DFT results

In2S3 in Cc / HSE03 / calculated energy band gap 2.5 eV [observed: In2S3 (I41/amd): band gap 2.12 eV (powder, optical characterisation)]
Sc2Hf2Co3 in R-3m, (10-11) face, 11.2 Å thin film / OFR2 / vacuum work function 3.2 eV
Rb2PdH2 in I4/mmm, (110) face, 9.0 Å thin film / DFT-PBEsol / calculated smallest direct gap 1.421 eV
α-NiMoO4 / r2SCAN+rVV10 / maximum local spin moment 1.654 μ_B [observed: ordered moment 1.62 μB (for Ni, 1.5 K, neutron powder diffraction)]
Al2Se5 in C2/m, neutral aluminum interstitial (Al_i), 35-atom simulation cell / PBEsol+D3 / calculated largest spacing between adjacent energy levels near the Fermi level 1.218 eV / calculated energy of the lowest unoccupied state relative to the highest occupied state 0.000 eV
Zr2IrCo in P4/mmm, zirconium-site titanium (TiZr), substitution level 1/16 / DFT (r2SCAN) (remark: not the ground state) / lattice parameter along the a axis 4.570 angstrom / length of lattice vector c 3.285 angstrom / mean distance between the dopant and its 8 nearest neighbours 2.757 angstrom / ΔV/V (per-atom volumes) -1.044 %
Sc2ZrNiAu2Al3, film, in (010) orientation,, thickness ≈ 12 Å, indexed as {10-10} in the underlying hexagonal cell, Cu substituted for the outermost Au / DFT-PBEsol / density of states within about 0.2 eV of the Fermi energy 0.654 states/eV per atom
MgZn5S5Se in Cm, neutral sulfur interstitial (S_i), 36-atom simulation cell / N12 / calculated largest spacing between adjacent energy levels near the Fermi level 1.707 eV / calculated energy of the lowest unoccupied state relative to the highest occupied state 1.707 eV
CdZn2Te3 in Cmc21 / GAM / calculated energy band gap 1.1 eV
BaRh6Ge4 in P-6m2 / DFT (r2SCAN) / lattice parameter along the a axis 7.247 angstrom / length of lattice vector c 3.897 angstrom
scheelite-type YVO4, vanadium-site lanthanum (La_V), substitution level 1/4 / DFT (r2SCAN) / net spin magnetic moment per cell 1.999 μ_B / maximum local spin moment 0.554 μ_B
Zr2MoGe6 in C222, (001) face, 20.6 Å thin film / r2SCAN+SOC (remark: doubtful) / density of states within about 0.2 eV of the Fermi energy 0.382 states/eV per atom